Computed values

compound; symmetry; system; theory; result; experiment
Na2Ca3AuSb3; Amm2; -; r2SCAN; effective mass of electrons 0.31 m_e; -
trigonal Ca1 Cd2 P2; P-3m1; -; HSE06; "assured HSE06 complexity factor for holes 1.3; assured m*_DOS,h (HSE06) 0.69 m_e; smallest HSE06 direct gap between the first and second conduction bands near the band edge (up to 5 eV) 0.19 eV; heavier-carrier mean m* from HSE06 0.57 m_e"; -
cubic Be1 Ca1 Pd3; Pm-3m; -; r2SCAN; heat of formation -0.60 eV per atom; -
Cu2Ga2Te3Se; C2; -; r2SCAN; atomic volume 25.9 Å^3/atom; -
monoclinic C7 K1 N7 Pt3; C2; gap: HSE06; the Bethe-Salpeter equation (on r2SCAN's bands); "S1 exciton binding energy (BSE) 0.980 eV; energy of the first bright exciton relative to the lowest singlet exciton 0.000 meV; energy difference ΔE between the first non-dark singlet state and the lowest singlet state 0.000 meV; total oscillator strength per unit volume of the lowest-energy bright exciton 0.85 per nm³; oscillator strength of the first bright exciton along its strongest polarization direction 2.6 per nm³; E(S1) − E(T1) 300.3 meV"; -
cubic Li5 Pt3 Sb4; P-43m; -; r2SCAN; "ρ 7.75 g cm⁻³; E_coh per atom 3.53 eV per atom; DOS at EF 0.42 per eV per atom"; -
LiZrPt2; P4/mmm; -; r2SCAN; atomic volume 16.1 Å^3/atom; -
trigonal C2 Cs2 Pt1; P-3m1; -; r2SCAN+rVV10; heat of formation -0.16 eV per atom; -
ScTiN; P3m1; -; r2SCAN; heat of formation -1.35 eV per atom; -
β-GaO(OH); Pmn2_1; -; optB86b-vdW; atomic volume 8.1 Å^3/atom; GaO(OH) (Pnma): volume 8.21 Å³/atom (303 K, diffraction)
tetragonal Ba1 Ge3 Os1; I4mm; -; r2SCAN; atomic volume 21.7 Å^3/atom; -
rhombohedral H1 Pd1; R3m; -; anisotropic Eliashberg theory in PBEsol; superconducting critical temperature Tc (anisotropic Migdal–Eliashberg) 38.0 K; H1 Pd1 (NaCl type, Fm-3m): superconducting temperature 9 K (approximate value)